Ag3Hg2In3Te8 in P-4, interstitial I
functional: a hydrogen-like model (on r²SCAN+rVV10's band mass)
remark: a hydrogen-like estimate
donor ionization energy ΔE_D from the conduction band edge: 0.01 eV
deepest defect level measured from the nearest band edge: 0.01 eV

Bi14CrO24 in P1
functional: r²SCAN+rVV10
remark: with most of the surface rearranged
flatness of the equilibrium crystal shape: 1
percentage of total facet area from the dominant form in the equilibrium morphology: 21 %

ThSiSe in I4/mmm
functional: r²SCAN+rVV10
volume: 23.4 Å³/atom

Hf15ReO32 in P1
functional: HSE06 hybrid DFT
theoretical E_g: 1.98 eV

Zr2Ta3Ge4 in P21/c
functional: r²SCAN+rVV10
elastic shear modulus: 104 GPa
modulus of elasticity in tension: 261 GPa

SrBe8Cd7Si16As32 in I-4, (121) surface
functional: r2SCAN meta-GGA
remark: may be polar
surface formation energy: 0.75 J m-2

Fe3Si2 in R-3m
functional: r2SCAN meta-GGA
elastic shear modulus: 95 GPa
modulus of elasticity in tension: 237 GPa

(01-12)-oriented Ca2Rh3Si surface in R-3m
functional: RPBE
remark: on (01−12), next to Ca and Rh
RPBE activation energy for N2 dissociation from the gas phase: 1.92 eV
RPBE activation energy for N2* dissociation: 2.62 eV
E_TS for N2 dissociation in RPBE: 1.92 eV
E_ads(dissociated N2, adjacent fragments, RPBE): 1.75 eV

CuCdAlTe3 in Cm
functional: HSE06+D3
theoretical min. direct gap: 1.65 eV
theoretical band gap with SOC: 1.49 eV
mass per unit volume: 5.69 g/cm^3
energy above the lowest-energy combination of other phases: 18 meV atom⁻¹

bismuth telluride (Bi2Te3) in Pnma
functional: HSE06+D3
volume: 32.0 Å³/atom
measured: Bi2Te3 (R-3m): volume 33.87 Å³/atom (diffraction)

Zn7Ta8VO28 in P1
functional: PBE0
volume: 12.6 Å³/atom

In3AsS3 in Cm
functional: HSE06 hybrid DFT
theoretical E_g: 1.25 eV